Computed values

Si₄GeC₃ in P4̄3m, #215, neutral silicon vacancy defect, 32-atom cell, from the pure elements by PET-OMAD-S (machine-learned potential) -> defect formation energy 1.32 eV
Al₈Se₅S₃ in P3m1, #156, tin incorporated on the aluminum sublattice (site 5 of 8), 1 in 24 by r²SCAN0 -> theoretical widest DOS gap near the Fermi level E_F 1.502 eV, theoretical gap between the highest occupied and lowest unoccupied levels 0.000 eV, largest on-site spin moment 0.038 μ_B
RuCo₄ in C2/m, #12 by PET-OMat-S (machine-learned potential) -> wavenumber of the lowest-lying optical phonon at the Brillouin zone centre (negative if imaginary) 141.8 1/cm
Sc₃InAlN₅ (110) surface in I4mm, #107, 6.7 Å film by GGA-PBE -> E_vac − E_CBM 2.89 eV
WMoS4 in R3m, Sb substituting for S (site 4 of 4), 1 in 16 by MACE-MPA-0+D3(BJ) (machine-learned potential) -> substitutional energy 2.09 eV
In₃Ga₂P₃As₂ (010) surface in Imm2, #44, 8.1 Å film by PBE0 -> theoretical smallest direct gap 2.540 eV
BiTaS4 in Cm, sheet, 1 layer by GGA-PBE (remark: doubtful: it includes the strain energy of another functional's geometry) -> formation energy -0.50 eV per atom
Ga₂AlAsSb₂, (010)-oriented film, about 9 Å thick ({100} on the underlying tetragonal axes), with P for the outermost As by LDA -> theoretical energy gap 0.60 eV
alpha-CsHF2 in I4/mcm, O substituting for F, 1 in 16 by GGA-PBEsol (remark: doubtful) -> largest on-site spin moment 0.717 μ_B
InGaAlAs₃ (010) surface in Imm2, #44, 6.2 Å film by HSE06@PBE -> theoretical energy gap 0.88 eV
CoCuAs₄ in P1̄, #2 by GGA-PBE -> average DOS within approximately ±0.2 eV of the Fermi level 0.274 states/eV per atom
CoNiSi4 in R-3m by LDA -> average DOS within approximately ±0.2 eV of the Fermi level 0.173 states/eV per atom
WReS₃Te in P2₁/m, #11 by r²SCAN+rVV10 -> mean interlayer d-spacing 6.593 Å
GaAl₆PAs₆ in Imm2, #44 by GGA-PBE -> length of lattice vector a 4.035 Å, lattice constant b 4.035 Å, lattice constant c 39.84 Å
ZrHf₃O₈ in C2/m, #12 by GGA-PBE -> average volume per atom 12.8 Å^3/atom
alpha-elemental tin by r²SCAN -> average volume per atom 35.3 Å^3/atom [experimental value: volume = 34.19 Å³/atom (diffraction)]
TiHfCN in R3m, (11-20) surface, 4.7 Å film by GGA-PBE -> work function Φ 3.18 eV
Cd3HgTe4 in P-43m by GGA-PBEsol -> highest phonon frequency at q = 0 for the cell used in the calculation 159.3 1/cm, energy relative to the composition-weighted average of HgTe and CdTe in their F4̄3m forms 3.735 meV atom⁻¹
Mg₂Zn₃O₅ in Imm2, #44, silver incorporated on the magnesium sublattice, 1 in 6 by HSE -> theoretical widest DOS gap near the Fermi level E_F 1.465 eV, theoretical gap between the highest occupied and lowest unoccupied levels 1.220 eV, total magnetization of the cell 1 μ_B, largest on-site spin moment 0.376 μ_B [experimental value: Zn0.6Mg0.4O (alloy, wurtzite, P63mc): optical gap = 4.35 eV (film, 298 K, direct-gap plot, excitonic edge, barrier layer, optical transmittance)]
AlBNP in P3m1, #156, tin incorporated on the aluminum sublattice, 1 in 9 by LDA (remark: doubtful) -> total magnetization of the cell 0.333 μ_B, largest on-site spin moment 0.109 μ_B
ZrPtSi (010) surface in Pnma, #62, 7.8 Å film by LDA -> theoretical energy gap 0.00 eV
hcp Y in P63/mmc, (0001) surface, 11.1 Å film by WC -> work function Φ 3.30 eV [experimental value: Y (hcp, P63/mmc): work function = 3.1 eV (polycrystal)]
BiInSb₄Te₉ in Cm, #8, isolated sheet, 1 layer by PBE+D3(BJ) -> energy of cleavage 0.46 J m⁻²
SnGe3S2Se2 in Pm, sheet, 2 layers by rVV10 -> avg. NN distance r_NN 2.540 Å, thickness t measured between outermost atomic centres 8.553 Å, mean interlayer d-spacing 5.697 Å
La2NiS4 in I4/mmm by GGA-PBE -> wavenumber of the lowest-lying optical phonon at the Brillouin zone centre (negative if imaginary) 59.91 1/cm
GaAl₆As₇ in Cm, #8, lead incorporated on the aluminum sublattice (site 5 of 6), 1 in 18 by r²SCAN (remark: doubtful) -> total magnetization of the cell 0.241 μ_B, largest on-site spin moment 0.024 μ_B
zirconium chloride in P2/c, #13 by PBE+D3(BJ) -> theoretical energy gap 3.58 eV
AlGaF₆ in R3̄, #148, neutral native gallium interstitial, 32-atom cell by GGA-PBE -> theoretical widest DOS gap near the Fermi level E_F 3.062 eV, theoretical gap between the highest occupied and lowest unoccupied levels 0.000 eV
Ba2ZnMoO6 in Fm-3m, (110) surface, 11.6 Å film by PBEsol0 -> theoretical smallest direct gap 3.914 eV
L10 CuPd by GGA-PBEsol (remark: doubtful: the cell and its end members may not have kept one structure) -> mixing energy relative to Pd and Cu in the Fm3̄m structure -105.6 meV atom⁻¹
SnMgO₂ in Aem2, #39, isolated sheet, 3 layers by rev-vdW-DF2 -> E_vac − E_CBM 3.83 eV
RhCuAl₄ in I422, #97 by GGA-PBEsol -> average DOS within approximately ±0.4 eV of the Fermi level 0.405 states/eV per atom